Calculated properties

Sb5Sn [R32]
functional: PBE
density of states within about 0.2 eV of the Fermi energy: 0.554 states/eV per atom

ordered AgCd0.5Mg0.5 [P4/mmm]
functional: SevenNet-l3i5 (machine-learned potential)
remark: doubtful: it relaxed to a cell whose proportions differ from the given one's by over 8%
atomic volume: 19.1 Å³ per atom
measured: AgCd0.5Mg0.5 (Fm-3m): volume 18.29 Å³/atom (diffraction)

SrPbTi2O6 [P4/mmm], +2% (001) biaxial strain, out-of-plane dimension fixed
functional: PBEsol
remark: doubtful
orientationally averaged effective hole mass (harmonic average): 1.425 m_0

zinc silicate (Zn2SiO4) [I-42d], strained +6.75% in shear between [110] and [001]
functional: PBE0@PBE
calculated direct band gap: 5.236 eV
measured: unstrained Zn2SiO4 (willemite, R-3): band gap 5.4 eV